DFT results

DFT-PBE run on ZrMoCS (space group P-6m2), ordered, space group P-6m2, 0% unlike pairs finished: DOS within ~0.4 eV of EF = 0.526 states/eV per atom
rSCAN run on W6C5 (space group C2/m), +1.5% uniaxial strain along [100] finished: DOS within ~0.4 eV of EF = 0.326 states/eV per atom
DFT-PBEsol run on NbSiC2 (space group P3m1), +1% uniaxial strain along [11-20] finished: DOS within ~0.4 eV of EF = 0.243 states/eV per atom, strain-induced change in total energy = 0.930 meV/atom, longitudinal stress in uniaxial tension (+) or compression (−) = 2.760 GPa
vdW-DF-cx run on gamma′-tetracobalt nitride, antiferromagnetic order between adjacent (111) planes finished: DOS within ~0.4 eV of EF = 1.787 states/eV per atom, maximum site-projected spin moment = 1.852 μ_B, energy difference ΔE relative to the calculation started from ferromagnetic (FM) order = 112.4 meV per Co atom; vs experiment: Co4N (Pm-3m): ordered moment = 1.75 μB (film, for Co, 17 K, polarised neutron reflectivity at 0.5 T)
DFT-PBE run on Hf4Zr2NbN7 (space group C2/m), +3% strain applied along the [001] axis finished: DOS within ~0.4 eV of EF = 0.337 states/eV per atom, strain-induced change in total energy = 9.433 meV/atom, longitudinal stress in uniaxial tension (+) or compression (−) = 8.870 GPa
DFT-r2SCAN run on alpha-Ti3C2Si, (0001) plane strained biaxially by +1.6% finished: DOS within ~0.4 eV of EF = 0.307 states/eV per atom
DFT (LDA) run on SrMg2 (space group P63/mmc) finished: DOS within ~0.4 eV of EF = 0.736 states/eV per atom
PW91 run on Ta2Nb3MoC6 (space group P3m1), (11-20) plane strained biaxially by -3% finished: DOS within ~0.4 eV of EF = 0.363 states/eV per atom
DFT-PBEsol run on Mg14CuMnO16 (space group P4/mmm), -2.4% biaxial (001) strain at constant perpendicular cell length finished: DOS within ~0.4 eV of EF = 0.108 states/eV per atom, DOS spin polarization near EF = 24.94 %, maximum site-projected spin moment = 3.998 μ_B
DFT (LDA) run on IrCuAs2I2 (space group P21/c), under 2 GPa pressure finished: DOS within ~0.4 eV of EF = 0.475 states/eV per atom
DFT-PBEsol run on CrTi4NbN6 (space group P-3m1) finished: DOS within ~0.4 eV of EF = 0.436 states/eV per atom, DOS spin polarization near EF = 3.74 %, maximum site-projected spin moment = 2.029 μ_B
GFN1-xTB (tight binding) run on TaWMo2Se8 (space group Pmm2), +2.4% biaxial (010) strain at constant perpendicular cell length finished: DOS within ~0.4 eV of EF = 0.314 states/eV per atom, strain-induced change in total energy = 11.73 meV/atom, mean biaxial stress (tension positive) = 3.904 GPa
optB88-vdW run on Mo3ReS8 (space group Pmm2), +1% strain applied along the [010] axis finished: DOS within ~0.4 eV of EF = 0.241 states/eV per atom
WC run on Al6N5As (space group Cm) finished: DOS within ~0.4 eV of EF = 0.025 states/eV per atom
DFT-PBEsol run on HfZr3Ti2N6 (space group Cm), +1% biaxial strain in the (001) plane finished: DOS within ~0.4 eV of EF = 0.380 states/eV per atom, strain-induced change in total energy = 3.708 meV/atom, mean biaxial stress (tension positive) = 5.250 GPa
DFT-PBEsol run on GeBiTe2 (space group R-3m), P2/m order with 50% unlike pairs finished: DOS within ~0.4 eV of EF = 0.451 states/eV per atom, E − E(R-3m ordering) = -0.004 meV/atom
DFT-PBE run on V4GaS8 (space group F-43m), -1.2% strain applied along the [001] axis (remark: doubtful: the average over energy may be far from the value at the Fermi level itself, and can even change the other way) finished: DOS within ~0.4 eV of EF = 0.406 states/eV per atom, DOS spin polarization near EF = -26.59 %
rev-vdW-DF2 run on PbSi5C5Sn (space group P3m1) finished: DOS within ~0.4 eV of EF = 0.132 states/eV per atom
AM05 run on TiCoPt3Si10 (space group R3m) finished: DOS within ~0.4 eV of EF = 0.306 states/eV per atom
MS2 run on Hf2TiNb4N7 (space group Imm2), sheared by +1.12% between the [100] and [001] axes finished: DOS within ~0.4 eV of EF = 0.405 states/eV per atom
RPBE run on PdAu4Cu3Sn4 (space group C2/m) finished: DOS within ~0.4 eV of EF = 0.335 states/eV per atom
WC run on PtSi (space group Pnma), on the lattice of NiSi finished: DOS within ~0.4 eV of EF = 0.201 states/eV per atom
DFT-PBE run on HfTaC2 (space group P2/m), +2.4% strain applied along the [100] axis finished: DOS within ~0.4 eV of EF = 0.263 states/eV per atom, strain-induced change in total energy = 9.462 meV/atom, longitudinal stress in uniaxial tension (+) or compression (−) = 10.83 GPa
DFT-PBE run on TiMoCo4 (space group P-6m2), sheared by +3.6% between the [0001] and [1-100] axes finished: DOS within ~0.4 eV of EF = 1.534 states/eV per atom, DOS spin polarization near EF = -6.40 %, maximum site-projected spin moment = 1.002 μ_B, strain-induced change in total energy = 3.471 meV/atom, shearing stress = 2.514 GPa